DFT results

BaCuO2 [C2] was studied in r²SCAN+U, where its calculated min. direct gap equals 1.30 eV.
Within HSE06, Na2CuP [Cmcm] is found to have a calculated min. direct gap of 1.49 eV.
Within HSE06, HfCuCsS3 [Pnma] is found to have a calculated min. direct gap of 1.51 eV and a bandgap calculated with spin–orbit coupling (SOC) of 1.51 eV. In the lab, HfCuCsS3 (Cmcm) shows a band gap of 1.7 eV (powder, diffuse reflectance).
Within HSE06, ZnLaPO [P4/nmm] is found to have a calculated min. direct gap of 1.43 eV and a bandgap calculated with spin–orbit coupling (SOC) of 1.39 eV. In experiments on ZnLaPO (P4/nmm), the band gap is 1.5 eV (approximate).
PmPb3NaO5 [P-6] was studied in r2SCAN (remark: 4f levels left out), where its calculated min. direct gap equals 2.34 eV.
CuSrS2O6 [P-1] was studied in HSE06, where its calculated min. direct gap equals 2.03 eV and its volumetric mass density equals 3.64 g/cc.
Within r²SCAN+U, CrZnF4 [Cmmm] is found to have a calculated min. direct gap of 0.62 eV.
Within HSE06, GaMg3N3 [Cc] is found to have a calculated min. direct gap of 2.58 eV.